| Compound | Space group | System | Functional | Result | experimental value |
|---|---|---|---|---|---|
| V2BaP2 | I4/mmm, No. 139 | - | r2SCAN+rVV10 | D(E) averaged from about 0.4 eV below to about 0.4 eV above E_F 0.629 states/eV per atom | - |
| GaIn6As7 | Cm, No. 8 | substitutional Al impurity at the In site (AlIn) (site 6 of 6), site fraction 1/18 | DFT-r2SCAN | a 7.382 Å; cell length b 4.261 Å; length of lattice vector c 24.48 Å; average distance from the dopant site to its 4 nearest neighbors 2.479 Å; relative change in volume per atom -1.159 % | - |
| In5AgTe8 | P-42m, No. 111 | substitutional Cl impurity at the Te site (ClTe) (next to 3 In), site fraction 1/16 | DFT-HSE06 | theoretical largest energy gap near the Fermi level 0.307 eV; theoretical energy of the lowest unoccupied state relative to the highest occupied state 0.000 eV | undoped In5AgTe8 (P-42m): band gap 1.11 eV (optical) |
| AuPdPt2Ba6 | R3, No. 146 | neutral Ba vacancy (VBa) (site 2 of 2), supercell of 30 atoms | DFT-r2SCAN | D(E) averaged from about 0.4 eV below to about 0.4 eV above E_F 0.603 states/eV per atom | - |